DFT results

BN₂Sc in Pmma was studied in optB86b-vdW, where its computed band gap equals 0.48 eV.

tetragonal germanium oxide was studied in GW (G0W0 from LDA), where its computed band gap equals 3.14 eV. Measurements on it find a band gap of 4.68 eV (rutile).

Td-tungsten telluride was studied in r2SCAN+D3(BJ), where its computed band gap equals 0.00 eV. As measured, WTe2 (1T' monolayer, Pmn21) has a band gap of 0.06 eV (monolayer, film, doped, ARPES).

Within HSE06 hybrid DFT, Cd₃S₃SeZn in R3m (biaxial ε∥ = +2.4%, (101̄0) plane) is found to have a computed band gap of 1.97 eV.

Within DFT-LDA, BiGe₂Sb₃Te₈ in Cm is found to have a computed band gap of 0.00 eV.

Within GGA-PBEsol, AlO₆Pb₂Ta in Fm3̄m is found to have a computed band gap of 2.62 eV.

Within DFT-LDA, O₈TaW₃ in Pmmm (biaxial ε∥ = -0.75%, (100) plane) is found to have a computed band gap of 0.00 eV.

Within GFN1-xTB (tight binding), MoS₂Se₂W in Cm (biaxial ε∥ = -0.75%, (100) plane) (remark: doubtful: it relaxed to a cell whose proportions differ from the given one's by over 8%) is found to have a computed band gap of 1.29 eV. When MoS2Se2W (alloy, P63/mmc) is measured, the optical gap is 1.74 eV (nanostructure, UV-Vis absorbance).

Within GGA-PBEsol, C₅Si₄Sn in P3m1 (+1.5% uniaxial strain parallel to [112̄0]) is found to have a computed band gap of 0.80 eV.

GeNi₄Sn in P6̄m2 (at 5 gigapascals) was studied in AM05, where its computed band gap equals 0.00 eV.

CoFeSi₄ in R3̄m (+2.4% biaxial (0001) strain at constant perpendicular cell length) was studied in GGA-PBE, where its computed band gap equals 0.00 eV.

lanthanum triiodide (LaI₃) in P6₃/m was studied in HSE06@PBE, where its computed band gap equals 4.19 eV. Experiment gives LaI3 (Cmcm) a band gap of 3.3 eV.